First-principles data

## TiSn3Se8 (C2/m), Sb substituting for Se (site 3 of 4), 6.25% Sb
DFT (LDA) results
near-Fermi-level density of states (DOS, window half-width ≈ 0.4 eV): 0.288 states/eV per atom

## TiMo5 (No. 10), (100) face, 5.5 Å film
DFT-PBE results
remark: doubtful: it includes the strain energy of another functional's geometry
γ_surf: 3.35 J m-2

## Al4GeO8 (No. 12), (001) face, 7.6 Å film
HSE06@PBE results
E_vac − E_VBM: 7.88 eV

## TiNbAl6 (No. 12), substitutional indium impurity at the aluminum site (next to 8 Al, 1 Nb and 3 Ti), 1 in 18
r²SCAN+D3(BJ) results
substitution energy: 0.75 eV

## TaN, slab model of the (11-20) surface, about 9 Å thick, with W for the outermost Ta
DFT-PBEsol results
electron work function: 4.84 eV

## C (No. 166), 2D sheet, 5 layers
optB88-vdW results
electron work function: 4.47 eV
experiment: C (graphene): work function 4.52 eV (monolayer, undoped transferred graphene film)

## CaMg2 (P63/mmc), La substituting for Ca, 1 in 12
PW91 results
remark: doubtful: it includes the strain energy of another functional's geometry
substitution energy: 0.03 eV

## Ru3Sb (Pm-3m), (111) surface, 4.5 Å film
DFT-PBEsol results
electron work function: 4.47 eV

## YNbO4 (No. 13)
HSE06@PBE results
computed widest DOS gap near the Fermi level E_F: 5.402 eV
computed occupied-unoccupied gap: 5.402 eV
experiment: YNbO4 (C2/c): optical gap 4.4 eV (at an unstated temperature, from Tauc plots of transmittance, on a single crystal)

## Mn3Fe3Sb2P (No. 174)
DFT (LDA) results
remark: doubtful: it includes the strain energy of another functional's geometry
formation energy: 0.07 eV/atom

## ordered Ge0.375Si0.625 (No. 8)
DFT-PBE results
lattice parameter along the a axis: 13.07 Å
b-axis length: 3.946 Å
c-axis lattice parameter: 6.829 Å
conventional unit cell angle β: 100.0 deg

## CuIn4 (No. 68), (110) face, 5.5 Å film
PET-OMAD-S (machine-learned potential) results
γ_surf: 0.47 J m-2